Calculated properties

revPBE predicts that a neutral Se vacancy in a sheet of WSeTe (36-atom cell, from the pure elements) (remark: doubtful: it includes the strain energy of another functional's geometry) has a formation energy of 2.6 eV.
LDA predicts that the (100) face of Ni<sub>3</sub>Sn intermetallic (No. 59) (10.5 Å thick layer) has a work function of 5.1 eV.
LDA predicts that Co2GaAl (P4/mmm) has a density of states within about 0.2 eV of the Fermi level of 0.555 states/eV per atom and a mean Fermi velocity of 2.542 10⁵ m/s.
MACE-MPA-0 (machine-learned potential) predicts that Fe2CoAl (P4/mmm) (remark: doubtful: it relaxed to a cell whose proportions differ from the given one's by over 8%; without LO-TO splitting) has a highest zone-center phonon frequency of 293 cm⁻¹.
PBE gives a carbon dopant on a phosphorus site in pyrite-type P<sub>2</sub>Si (1-in-16 replacement) a density of states within about 0.4 eV of the Fermi level of 0.172 states/eV per atom.
PBEsol gives a (10-10) thin film of silver titanium germanide (AgTiGe) (≈12-Å-thick layer with the outermost Ag substituted by Zn, indices in the ordered crystal's lattice basis) a net magnetic moment of 0.1 μB per atom.
LDA gives the (11-20) surface of Ca2Zn2S3Se (P3m1) (6.3 Å film) (remark: doubtful: it includes the strain energy of another functional's geometry) a surface energy of 0.5 J/m².
PBEsol predicts that the (11-20) face of CoCu intermetallic (No. 187) (7.4 Å thick layer) has a work function of 4.5 eV.
r2SCAN+D3(BJ) gives lithium gold iodide (LiAuI<sub>4</sub>) (No. 14) a formation energy of -0.8 eV per atom.
MACE-MPA-0 (machine-learned potential) predicts that a neutral vacancy on the aluminum sublattice (4-fold site) in lutetium aluminum oxide (LuAlO<sub>3</sub>) (No. 8) (30-atom cell, chemical potentials of the pure elements) has a formation energy of 11.6 eV.
HSE06 predicts that the InS<sub>2</sub>Tl-II (11-20) surface (No. 166) (5.8 Å thick layer) has an ionization potential of 5.3 eV.
PBE+D3(BJ) predicts that the (001) surface of α-cristobalite SiO2 (P43212) (8.8 Å film) has a theoretical band gap of 3.6 eV. In experiments on bulk SiO2 (phase not stated), the band gap is 9.0 eV (indirect).
PBEsol predicts that the (100) surface of TaWO4 (Cmmm) (14.0 Å film) has a surface energy of 1.5 J/m².
LDA predicts that zinc-blende GaSb (remark: doubtful: the gap is so narrow that the bands may be crossed or inverted) has a theoretical band gap of 0.1 eV. Measurements on it find a band gap of 0.67 eV (298 K).
HSE06@PBE predicts that stibnite-type Bi<sub>2</sub>S<sub>3</sub> has a theoretical band gap of 1.8 eV. Experimentally, it has a band gap of 1.33 eV.
PBEsol gives a gallium dopant on a silicon site (site 1 of 3) in GeNi<sub>6</sub>Pt<sub>2</sub>Si<sub>3</sub> (No. 6) (1-in-6 replacement) a substitution energy of 0.2 eV.
PBE gives the (100) surface of CsCuCl2Br (Cmcm) (7.2 Å film) a work function of 5.4 eV.
HSE06 predicts that the (10-10) face of molybdenum thallium telluride (Mo<sub>3</sub>TlTe<sub>3</sub>) (No. 176) (8.2 Å thick layer) has a theoretical band gap of 0.0 eV.
PBEsol predicts that beta-MgPd<sub>3</sub> (No. 221) has a density of states within about 0.2 eV of the Fermi level of 0.996 states/eV per atom and a mean Fermi velocity of 3.560 10⁵ m/s.
PET-MAD-S 1.6 (machine-learned potential) predicts that tungsten molybdenum sulfide (WMoS<sub>4</sub>) (No. 65) has a volume of 18 Å³ per atom.
PBE gives a vanadium dopant on a niobium site (site 2 of 2) in tantalum niobium nitride (TaNb<sub>3</sub>N<sub>4</sub>) (No. 187) (1-in-12 replacement) a lattice constant a of 2.947 Å, a lattice constant c of 11.49 Å, a mean distance from the doped site to its 6 nearest neighbours of 2.193 Å and a change in volume per atom of -1.159 %.
PBEsol predicts that a neutral lithium antisite on the niobium site in GeLiNbO<sub>5</sub> (No. 62) (32-atom host supercell) has a theoretical widest gap near the Fermi level of 2.542 eV and a theoretical gap between filled and empty levels of 0.000 eV.
LDA predicts that Fe<sub>4</sub>Co<sub>6</sub>MnNi<sub>5</sub> intermetallic (No. 69) (remark: doubtful) has a density of states within about 0.4 eV of the Fermi level of 1.163 states/eV per atom, a spin polarisation near the Fermi level of -9.37 % and a largest spin moment on one atom of 2.312 μB.
PBE0@PBE gives the (100) face of indium aluminum oxide (InAlO<sub>3</sub>) (No. 12) (18.9 Å thick layer) an electron affinity of 3.4 eV.
PET-OMat-S (machine-learned potential) predicts that the (001) face of iridium palladium nickel germanide (IrPd<sub>2</sub>NiGe<sub>2</sub>) (No. 115) (19.1 Å thick layer) has a surface energy of 1.1 J/m².
LDA gives a sheet of NbS2 (P63/mmc) (3 layers) a density of states within about 0.2 eV of the Fermi level of 0.830 states/eV per atom.
HSE06 gives a sheet of AgInCl4 (C2/m) (2 layers) an electron affinity of 4.3 eV.
AM05 gives Sc substituting for Ti (next to 10 Pd and 4 Ti) in Ti3Pd5 (P4/mmm) (1 in 12) (remark: doubtful: it includes the strain energy of another functional's geometry) a substitution energy of -0.3 eV.
PET-OMat-S (machine-learned potential) gives the AsIn<sub>2</sub>Sb (11-20) surface (No. 160) (6.7 Å thick layer) a surface energy of 0.4 J/m².
HSE06 predicts that the (100) surface of InAl2PAs2 (Imm2) (6.1 Å film) has a theoretical smallest direct gap of 1.305 eV.
LDA predicts that sodium selenide (Na<sub>2</sub>Se) (No. 139) has a volume of 25 Å³ per atom. Experiment gives Na2Se (Fm-3m) a volume of 26.31 Å³/atom (diffraction).
PBE gives the (100) face of cuprostibite (Cu<sub>2</sub>Sb) (10.1 Å thick layer) a work function of 4.5 eV.